Calculated properties

SnSSe in P2/m; PBE+D3(BJ); calculated smallest valence-to-conduction band gap at the same k-point: 0.913 eV
calcium dibromide, thin (001)-oriented layer, slab thickness of about 11 Å; HSE06; calculated smallest valence-to-conduction band gap at the same k-point: 5.226 eV
Ag3In2BiO6 in C2/m; r²SCAN; calculated smallest valence-to-conduction band gap at the same k-point: 2.413 eV
sodium tellurate(IV) in Pma2; HSE06@PBE; calculated smallest valence-to-conduction band gap at the same k-point: 4.542 eV
MgO in Fm-3m, (110) surface, 12.0 Å film; PBE0@PBE; calculated smallest valence-to-conduction band gap at the same k-point: 4.374 eV [observed: bulk MgO (rock-salt, Fm-3m): band gap = 8.0 eV (approximate value)]
2H-tungsten(IV) sulfide in P6_3/mmc, free-standing 2D crystal, 1L; HSE06@PBE; calculated smallest valence-to-conduction band gap at the same k-point: 2.412 eV [observed: bulk WS2 (P63/mmc): smallest direct gap = 1.98 eV (300 K, A exciton transition energy, exciton binding not added)]
ordered AlP0.5As0.25Sb0.25 in Cm, (010) surface, 8.1 Å thick film; PBEsol; calculated smallest valence-to-conduction band gap at the same k-point: 1.268 eV
Bi2SSeTe in R3m, free-standing 2D crystal, 3 layers thick; PBE+D3(BJ); calculated smallest valence-to-conduction band gap at the same k-point: 0.235 eV
NaCl-type barium monosulfide; HSE06; calculated smallest valence-to-conduction band gap at the same k-point: 3.167 eV [observed: smallest direct gap = 3.94 eV (NaCl structure, 2 K, at X)]
HfSnO4 in Cmmm, (010) surface, 6.9 Å thick film; HSE06; calculated smallest valence-to-conduction band gap at the same k-point: 4.226 eV
Bi2Te2Se in R3m; LDA; calculated smallest valence-to-conduction band gap at the same k-point: 0.288 eV [observed: Bi2Te2Se (R-3m): band gap = 0.3 eV]
1T-stannic sulfide, free-standing 2D crystal, 2 layers thick; LDA; calculated smallest valence-to-conduction band gap at the same k-point: 1.562 eV [observed: bulk SnS2 (CdI2 type, P-3m1): smallest direct gap = 2.88 eV (single crystal, forbidden direct transitions, optical absorption)]
w-boron nitride in P6_3mc, (10-10) surface, 6.6 Å thick film; HSE06@PBE; calculated smallest valence-to-conduction band gap at the same k-point: 6.068 eV [observed: BN (hexagonal (layered), P63/mmc): smallest direct gap = 6.42 eV (film, 300 K, photocurrent excitation spectroscopy)]
wolframite indium orthoniobate, (001) surface, 5.2 Å thick film; PBE0@PBE; calculated smallest valence-to-conduction band gap at the same k-point: 5.232 eV
Janus PtSSe, free-standing 2D crystal, 3 layers thick; r²SCAN (remark: doubtful: the gap is so narrow that the bands may be crossed or inverted); calculated smallest valence-to-conduction band gap at the same k-point: 0.807 eV
PtPBr in P3m1, free-standing 2D crystal, 3 layers thick; LDA; calculated smallest valence-to-conduction band gap at the same k-point: 1.307 eV